DFT results

LiCdAlF6 [P6322], ion: Mn2+; a hybrid's calculation of manganese's light (HSE06 ΔSCF on r2SCAN+U's structure, scaled to measurement); energy of Mn²⁺'s emission 2.49 eV
nickel(II) dichromate (NiCr<sub>2</sub>O<sub>7</sub>) [R-3]; r2SCAN+U; density 3.16 g/cm³; energy above competing phases 24 meV/atom
MgNbO<sub>3</sub> [P-3c1]; HSE06; theoretical band gap 2.29 eV
Mg<sub>5</sub>Ta<sub>3</sub>N<sub>8</sub> [R-3m]; r²SCAN; shear modulus 157 GPa; Young's modulus 378 GPa
BiCuO<sub>2</sub> [C2/c]; r²SCAN; electronic permittivity by r2SCAN 5.48
NiIrGe<sub>2</sub> [P2<sub>1</sub>/c], (10-1) facet, no spin; r2SCAN+rVV10; work function 4.74 eV
SrY<sub>2</sub>Ga<sub>2</sub>O<sub>5</sub>S<sub>2</sub> [I4/mmm]; r2SCAN+rVV10; net magnetic moment 0.00 μB/atom
carbon dioxide-I; r²SCAN; bulk modulus 8 GPa; vs experiment: bulk modulus = 6.35 GPa (150 K, adiabatic)
Cs<sub>3</sub>Li<sub>2</sub>SiSe<sub>2</sub> [P-42m], (001) facet; r2SCAN+rVV10; semilocal ionisation energy 1.51 eV; semilocal electron affinity -0.17 eV
MgGa2Se4 [P2/m]; rev-vdW-DF2; density 4.60 g/cm³; energy above competing phases 53 meV/atom
Al2S3 [R-3c]; a search for surface states (r2SCAN); theoretical part of the gap that surface states fill 0.60 eV; theoretical reach of filled surface states into the gap 0.13 eV; theoretical reach of empty surface states into the gap 0.47 eV
Lu<sub>2</sub>Co<sub>2</sub>Ga [Immm]; GGA-PBEsol; density 10.77 g/cm³; energy above competing phases -23 meV/atom; states at Fermi level 0.81 per eV per atom
BaMgBeTe<sub>3</sub> [Cmcm]; r²SCAN; formation energy -1.14 eV/atom
CsTa6Te12 [No. 2]; r2SCAN+rVV10; density 7.11 g/cm³; cohesive energy 4.73 eV/atom; states at Fermi level 0.252 per eV per atom
BiCu<sub>2</sub>O<sub>4</sub> [I4<sub>1</sub>/a], (213) facet; r2SCAN+U+rVV10 (remark: may be polar); surface energy 1.25 J/m2
niobium hemicarbide (Nb<sub>2</sub>C) [P-3m1]; r²SCAN; volume 14.1 Å³/atom